Calculated properties

Formula & Symmetry & Case & Theory & Remark & Result & lab value \\
\hline
orthorhombic TiGe & Cmcm & - & HSE06 & - & V/N 16 A^3/atom & - \\
monoclinic YSc2Cu3O6 & C2/m & - & evGW@r2SCAN & - & calculated energy band gap 4.2 eV & - \\
InTlS2 & I4/mcm & - & PET-OMAD-S (machine-learned potential) & - & V/N 25 A^3/atom & InTlS2 (P63/mmc): volume 23.43 Å³/atom (diffraction) \\
β-hafnium molybdate & C2/c & +2% (001) biaxial strain, out-of-plane dimension fixed & PBEsol & without LO-TO splitting & highest Γ-point phonon frequency 1003 cm^-1 & - \\
tetragonal ZrTa2Ru3 & P4/mmm & - & r2SCAN & - & c-axis resistivity–mean free path product 9.194 10⁻¹⁶ Ω m² & - \\
hexagonal Ca2Cu2PAs & P-6m2 & - & r2SCAN & - & formation energy -1.0 eV per atom & - \\
rhombohedral CrRu2In & R-3m & - & PBEsol & not the ground state & calculated density 10.62 g cm⁻³; mean nearest-neighbour distance 2.653 Å; cell parameter a 4.332 Å; c 10.66 Å; In-site bond length averaged over the 8 nearest neighbours 2.656 Å & - \\
monoclinic OsHBr6 & C2/m & pressure: 2 GPa & rVV10 & - & magnetic moment per atom 0.0 μB/atom & - \\
IrPt2Al2 & P-3m1 & - & vdW-DF3-opt1 & - & frequency of the lowest Γ-point optical mode (negative values denote imaginary frequencies) 116.0 cm^-1 & - \\
Sr5CaGa4As8 & C2 & - & HISS & - & calculated energy band gap 1.6 eV & - \\
orthorhombic HfSn2 & Cmcm & (001) in-plane biaxial strain of -1.5% & HSE06 & - & electronic density of states near the Fermi level (within about 0.2 eV) 0.277 states/eV per atom; ΔE vs. the undeformed cell 4.529 meV/atom; average in-plane stress (tensile positive) -2.225 GPa & - \\
tetragonal Sc2AuIn & P4/mmm & pressure: 1 GPa & SCAN & doubtful & Fermi-surface average of vF 4.240 10⁵ m/s & - \\